Simulation summary

Crystal	Space group	System	Theory	Remark	Result	observed
ordered PbSn₂Se₁.₅Te₁.₅	P2/m	-1.2% biaxial strain parallel to (001)	DFT (PBEsol)	-	longest distance from Te to its first shell of neighbours 3.174 Å; strain normal to the (001) plane 1.259 %	-
Al₂B₂N₃Sb	Cm	-	PET-OMat-S (machine-learned potential)	without LO-TO splitting	highest zone-center phonon frequency 1103 cm⁻¹	-
Sc₃BN₄	Cmc2₁	-	r²SCAN0	-	calculated smallest direct gap 3.400 eV	-
NiAs-type MoN	-	+4.5% biaxial strain parallel to (0001)	SevenNet-0 (machine-learned potential)	-	energy relative to the unstrained cell 64.65 meV/atom; mean in-plane stress, positive in tension 19.90 GPa	-
MnLiAgS₂	I-4m2	-	DFT (PBEsol)	not the ground state	density of states within about 0.2 eV of the Fermi level 0.297 states/eV per atom; spin polarisation near the Fermi level 20.46 %; largest spin moment on one atom 3.887 μB	-
BaPbSn2O6	Amm2	-1.5% biaxial strain in the (100) plane	HSE06@PBE	-	calculated band gap 2.86 eV	-
ordered MoS₁.₅Se₀.₅	P3m1	ε_[1-100] = +2.4%, uniaxial	PW91	-	calculated band gap 0.60 eV	MoS1.5Se0.5 (alloy, P63/mmc): optical gap = 1.79 eV (1 layer, photoluminescence)
MoNbTaC₃	Imm2	-	DFT (PBE)	doubtful: it includes the strain energy of another functional's geometry	formation energy -0.40 eV per atom	-
Al₂AgCo	P4/mmm	collinear AFM, moments changing sign from one (110) plane to the next	DFT (PBEsol)	-	density 6.721 g/cm³; mean distance to the nearest neighbour 2.543 Å	-
Sn2GeSi	R3m	+2.4% uniaxial strain along [11-20]	GFN1-xTB (tight binding)	-	energy relative to the unstrained cell 0.625 meV/atom; uniaxial stress, positive in tension 0.461 GPa	-
MoNbHf₂N₄	P3m1	-1.6% biaxial strain parallel to (0001)	DFT (PBE)	-	strain normal to the (0001) plane 0.927 %	-
Al₂GaSb₂As	Cm	-	DFT-LDA	doubtful: the gap is so narrow that the bands may be inverted	hole mass (harmonic mean over directions) 0.110 m_e	-
In₂Al₂PBi₃	Pmm2	-	DFT (PBEsol)	-	lattice constant a 4.468 Å; lattice constant b 8.895 Å; lattice constant c 6.298 Å; density 6.247 g/cm³; mean distance to the nearest neighbour 2.619 Å	-
VTi₂ZrO₈	Cm	-	DFT (PBE)	-	net magnetic moment 0.08 μB per atom	-
CoAl6	I4/mmm	-	DFT (PBEsol)	-	density of states within about 0.2 eV of the Fermi level 0.430 states/eV per atom	-
purple gold (Al₂Au)	-	+1% strain along the [111] axis, no transverse cell relaxation	LDA (VWN)	-	density of states within about 0.2 eV of the Fermi level 0.308 states/eV per atom; mean Fermi velocity 10.85 10⁵ m/s	-
Ga₅CoEr	P4/mmm	-	MACE-MPA-0 (machine-learned potential)	-	volume 17.2 Å³ per atom	-
NbMoO5	Amm2	+1% biaxial strain in the (010) plane	PET-OMat-S (machine-learned potential)	-	energy relative to the unstrained cell 3.206 meV/atom; mean in-plane stress, positive in tension 3.609 GPa	-
ordered Ge₀.₂₅Si₀.₇₅O₂	C2/m	pressure: 4 GPa	DFT (PBEsol)	-	hole mass (harmonic mean over directions) 1.216 m_e	-
VNbW₂S₈	Pmm2	-	PBE+D3(BJ)	-	formation energy -1.00 eV per atom	-
Cr₂NbTiC₂	P4mm	-	SevenNet-0 (machine-learned potential)	without LO-TO splitting	highest zone-center phonon frequency 725 cm⁻¹	-
BaGeCO	P3m1	-	PBE+D3(BJ)	doubtful	hole mass (harmonic mean over directions) 2.259 m_e	-
ordered TlGaS₀.₅Se₁.₅	-	two-dimensional (2D) nanosheet	HSE06 hybrid DFT	doubtful	ionization potential 6.85 eV	-
ordered Mg₀.₂Cd₀.₈S₀.₈Se₀.₂	R3m	-	PET-OMat-S (machine-learned potential)	-	shear modulus (Hill average) 17.14 GPa; Young's modulus (Hill average) 46.27 GPa; elastic constant C11 75.49 GPa; elastic constant C12 42.27 GPa; elastic constant C13 35.47 GPa; elastic constant C33 84.90 GPa	-
cubic perovskite SnBaO₃	-	-	MACE-MPA-0 (machine-learned potential)	-	shear modulus (Hill average) 83.01 GPa; Young's modulus (Hill average) 206.1 GPa; Poisson's ratio (Hill average) 0.241; longitudinal speed of sound in a polycrystal 5.945 km/s; transverse speed of sound in a polycrystal 3.470 km/s; elastic Debye temperature 468.3 K	shear modulus = 99.9 GPa (ceramic, 298 K, 95% dense), Young's modulus = 244 GPa (powder, ultrasonic pulse-echo), Poisson's ratio = 0.221 (polycrystal, 95% dense, ultrasonic pulse-echo), longitudinal speed of sound = 6150 m/s (cubic, single crystal, 298 K), transverse speed of sound = 3333 m/s (cubic, single crystal, 298 K, flux-grown), Debye temperature = 497 K (single crystal, calorimetric, flux-grown, undoped)
HgTe	F-43m	+0.8% uniaxial strain along [110]	DFT-LDA	-	lowest optical phonon at the zone centre (negative if imaginary) 117.2 cm⁻¹	-
TiZrHfO₆	P3m1	-	DFT (PBEsol)	-	calculated band gap 1.89 eV	-
Ta₂YScO₈	C2	-	SevenNet-l3i5 (machine-learned potential)	without LO-TO splitting	highest zone-center phonon frequency 792 cm⁻¹	-
Al₂Ta₃HfC₂	P3m1	-	r²SCAN+rVV10	-	density of states within about 0.2 eV of the Fermi level 0.304 states/eV per atom	-
ordered PbS₀.₇₅Se₀.₂₅	Cmmm	(001) plane strained biaxially by +3%, remaining dimensions unchanged	PET-OMat-S (machine-learned potential)	-	energy relative to the unstrained cell 17.01 meV/atom; mean in-plane stress, positive in tension 3.041 GPa	-
Sn₃PbO₄	-	two-dimensional (2D) nanosheet, +2.4% uniaxial strain along the shortest lattice vector	HSE06@PBE	-	calculated band gap 3.30 eV	-
NbW₃S₇Se	P3m1	+2% biaxial strain parallel to (0001)	r²SCAN+D3(BJ)	-	energy relative to the unstrained cell 12.56 meV/atom; mean in-plane stress, positive in tension 5.352 GPa	-